DFT results

[r2SCAN+rVV10] BaCaCdSb2 (space group Cmc2_1) (remark: without LO-TO splitting): top optical phonon = 219 cm-1
[DFT (r2SCAN)] HoCu3I6 (space group Pmn2_1) (remark: without LO-TO splitting): top optical phonon = 193 cm-1
[r2SCAN+rVV10] K2NiAs2 (space group Cmcm) (remark: without LO-TO splitting): top optical phonon = 334 cm-1
[DFT (r2SCAN)] Li2MoO4 (space group I-4) (remark: without LO-TO splitting): top optical phonon = 909 cm-1
[r2SCAN+rVV10] Tl2HgBr4 (space group P21) (remark: without LO-TO splitting): top optical phonon = 169 cm-1
[r2SCAN+rVV10] LuScW2N6 (space group R3) (remark: without LO-TO splitting): top optical phonon = 973 cm-1
[DFT (r2SCAN)] Ra2SrHf3O9 (space group P21/c) (remark: without LO-TO splitting): top optical phonon = 811 cm-1
[DFT (r2SCAN)] sodium bismuth tungstate (NaBiW2O8) (space group I-4) (remark: without LO-TO splitting): top optical phonon = 917 cm-1; vs expt.: NaBiW2O8 (alloy, I41/a): highest zone-centre phonon 910 cm⁻¹ (Raman)
[DFT (r2SCAN)] perovskite cesium cadmium fluoride (remark: without LO-TO splitting): top optical phonon = 372 cm-1
[r2SCAN+rVV10] bismuth monobromide (BiBr) (space group C2/m) (remark: without LO-TO splitting): top optical phonon = 145 cm-1
[hybrid DFT (HSE06)] Bi2MoO6 (space group Fmm2) (remark: without LO-TO splitting): top optical phonon = 873 cm-1; vs expt.: Bi2MoO6 (gamma, Pca21): highest zone-centre phonon 853 cm⁻¹ (powder, Raman)
[DFT (r2SCAN)] germanium dibromide (GeBr2) (space group Pnma) (remark: without LO-TO splitting): top optical phonon = 235 cm-1